At the SevenNet-l3i5 (machine-learned potential) level, Co3NiSi4 in R3, No. 146 (at 12 gigapascals) shows a volume of 10.4 Å³ per atom.
At the DFT-PBEsol level, RuTaCN in P63mc shows a volume of 10.6 Å³ per atom.
According to DFT-PBEsol, Ta2Mo3Co3 in Amm2 (at 6 GPa) has a volume of 13.8 Å³ per atom.
According to PET-OMat-S (machine-learned potential), NbCrN2 in P4/mmm, No. 123 (ε_[100] = +1.5%, uniaxial) has a volume of 10.2 Å³ per atom.
According to DFT-PBEsol, Bi3InN4 in Pmmm has a volume of 15.6 Å³ per atom.
In the lab, SrNbO3 (Pnma) shows a volume of 13.07 Å³/atom (diffraction). According to BLYP, cubic SrNbO3 has a volume of 13.8 Å³ per atom.
According to DFT-r2SCAN, Zr3HfO8 in Pmmm has a volume of 10.9 Å³ per atom.
At the GFN1-xTB (tight binding) level, Ga2AlP2As in P3m1 shows a volume of 22.3 Å³ per atom.
In experiments on unstrained Co (Fm-3m), the volume is 11.13 Å³/atom (291 K, diffraction). At the DFT-r2SCAN level, Co in Fm-3m (+1.2% biaxial strain in the (001) plane) shows a volume of 10.9 Å³ per atom.
According to DFT-PBEsol, Na5LiSe6 in P-62m, No. 189 (ε_[001] = -0.8%, uniaxial) has a volume of 24.3 Å³ per atom.
At the DFT-r2SCAN level, PtAu in R-3m, No. 166 shows a volume of 16.3 Å³ per atom.
As measured, unstrained Ba3Cd2As4 (C2/m) has a volume of 29.56 Å³/atom (296 K, diffraction). At the PET-MAD-S 1.6+D3(BJ) (machine-learned potential) level, Ba3Cd2As4 in C2/m (-2.4% uniaxial strain along [010]) shows a volume of 29.0 Å³ per atom.
In experiments on CsPbI3 (Pnma), the volume is 44.51 Å³/atom (295 K, diffraction). According to MACE-MPA-0 (machine-learned potential), CsPbI3 in Amm2, No. 38 has a volume of 51.1 Å³ per atom.
According to DFT-r2SCAN, LaYSc8Ga2N12 in C2/m has a volume of 12.1 Å³ per atom.
In the lab, Mg2Sn (Fm-3m) shows a volume of 25.73 Å³/atom (diffraction). At the DFT-PBEsol level, cubic Mg2Sn shows a volume of 25.5 Å³ per atom.
At the DFT-PBE level, GeSiN2O in P21 (+2.25% biaxial strain in the (100) plane) shows a volume of 13.6 Å³ per atom.
At the SevenNet-0 (machine-learned potential) level, HfSn3O8 in P-4m2, No. 115 shows a volume of 11.8 Å³ per atom.
As measured, Te (P3221) has a volume of 33.77 Å³/atom (diffraction). According to PBEsol+D3(BJ), t-Te has a volume of 29.9 Å³ per atom.
As measured, CdV2O6 (C2/m) has a volume of 12.01 Å³/atom (diffraction). At the DFT-PBEsol level, CdV2O6 in C2/m, No. 12 shows a volume of 13.9 Å³ per atom.
According to GFN1-xTB (tight binding), GeSn2 in P-3m1, No. 164 has a volume of 30.1 Å³ per atom.
Measurements on NaS (R-3m) at ambient pressure find a volume of 26.23 Å³/atom (diffraction). At the DFT-r2SCAN level, NaS in Fm-3m, No. 225 (at 6 gigapascals) shows a volume of 19.2 Å³ per atom.
According to DFT-PBE, LaI3 in P63/m, No. 176 has a volume of 41.4 Å³ per atom.
In the lab, NaCrSe2 (R-3m) shows a volume of 20.50 Å³/atom (300 K, diffraction). According to DFT-PBE, NaCrSe2 in R-3m, No. 166 has a volume of 21.1 Å³ per atom.
According to rigid-ion Morse (force field), Ba3Ti2SnO9 in Cmmm (at 2.5 GPa) has a volume of 13.0 Å³ per atom.
At the MACE-MPA-0 (machine-learned potential) level, Pt3Al7 in Im-3m, No. 229 shows a volume of 16.8 Å³ per atom.
At the rev-vdW-DF2 level, Ru2Cl3I3 in Amm2 shows a volume of 27.3 Å³ per atom.
Experimentally, FeSi2 (P4/mmm) has a volume of 12.88 Å³/atom (diffraction). According to DFT-PBE, FeSi2 in P4/mmm has a volume of 12.5 Å³ per atom.
According to DFT-PBEsol, Na4Cr4PAs3 in Pmm2, No. 25 has a volume of 18.4 Å³ per atom.
According to rigid-ion Morse (force field), GeTiO4 in I41md has a volume of 9.9 Å³ per atom.
At the PBE+D3(BJ) level, Cd2In in I4/mmm, No. 139 shows a volume of 23.6 Å³ per atom.
According to MACE-MPA-0+D3(BJ) (machine-learned potential), SnSSe in P2/m, No. 10 (ε_[001] = +3%, uniaxial) has a volume of 24.2 Å³ per atom.
According to MACE-MPA-0 (machine-learned potential), ZnSnSb2 in I-42d (at 1 GPa) has a volume of 31.5 Å³ per atom.